Computed values

cubic Al (Fm-3m), under uniaxial strain of -2% in the [111] direction
functional: PBEsol
volume per atom: 16.0 Å³ per atom
expt.: unstrained Al (Fm-3m): volume = 16.41 Å³/atom (diffraction)

Nb2O2F3 (C2/c), +3% biaxial strain in the (001) plane
functional: r²SCAN
volume per atom: 13.2 Å³ per atom
expt.: unstrained Nb2O2F3 (C2/c): volume = 12.79 Å³/atom (296 K, diffraction)

monoclinic ordered Cd0.5Zn0.5Ga2O4 (C2/m), under biaxial strain of -0.5% in the (001) plane
functional: PBE
volume per atom: 11.3 Å³ per atom

tetragonal PtCoNiSi6 (I4mm)
functional: PBE
volume per atom: 14.1 Å³ per atom

Ge2InSbTe5 (P3m1)
functional: rev-vdW-DF2
volume per atom: 29.8 Å³ per atom

monoclinic ordered Ge0.75Si0.25 (C2/m), under biaxial strain of -2% in the (001) plane
functional: GFN1-xTB (tight binding)
volume per atom: 23.1 Å³ per atom

monoclinic ordered W0.5Mo0.5Te2 (Pm)
functional: PBE+D3(BJ)
volume per atom: 24.5 Å³ per atom

monoclinic Mg2CdCaTe4 (Cm)
functional: SevenNet-0 (machine-learned potential)
volume per atom: 37.5 Å³ per atom

cubic Ti3Ag (Pm-3m)
functional: PBE
volume per atom: 17.2 Å³ per atom
expt.: Ti3Ag (P4/mmm): volume = 17.31 Å³/atom (diffraction)

CaCu5-type YCo5
functional: MACE-MPA-0 (machine-learned potential)
volume per atom: 13.8 Å³ per atom
expt.: volume = 14.02 Å³/atom (diffraction)

delta-VN
functional: GFN1-xTB (tight binding)
volume per atom: 8.3 Å³ per atom
expt.: volume = 8.82 Å³/atom (293 K, diffraction)

NaSb2 (Fd-3m)
functional: r²SCAN
volume per atom: 30.1 Å³ per atom

Mn2P2S3Se3 (R3), +0.5% biaxial strain in the (0001) plane
functional: r²SCAN+rVV10
volume per atom: 22.0 Å³ per atom

rocksalt ZrN
functional: r²SCAN
volume per atom: 12.0 Å³ per atom
expt.: volume = 11.99 Å³/atom (diffraction)

Na2PO8F (P3)
functional: SevenNet-0 (machine-learned potential)
remark: doubtful
volume per atom: 18.9 Å³ per atom

fcc Au, under biaxial strain of +0.8% in the (001) plane
functional: revPBE
volume per atom: 18.2 Å³ per atom
expt.: unstrained Au (Fm-3m): volume = 16.88 Å³/atom (293 K, diffraction)